Computed values

NaBiHf2O6 in R3
functional: HSE06
calculated VBM–CBM gap: 4.58 eV

CaSnF4 in P4/nmm
functional: HSE06
calculated VBM–CBM gap: 4.21 eV

LiMnAs in P4/nmm
functional: r²SCAN
calculated VBM–CBM gap: 0.00 eV

Ca2TiO2S2 in I4/mmm
functional: r²SCAN
calculated VBM–CBM gap: 1.26 eV

Cs2C7N10 in P1
functional: HSE06
calculated VBM–CBM gap: 3.34 eV

BaCd2P2 in Pnma
functional: HSE06
calculated VBM–CBM gap: 1.25 eV
lab value: BaCd2P2 (P-3m1): band gap = 1.46 eV (powder, photoluminescence)

CsHgCl3 in P4/mbm
functional: HSE06
calculated VBM–CBM gap: 2.08 eV

BaAl2Se2S2 in F222
functional: HSE06
calculated VBM–CBM gap: 4.42 eV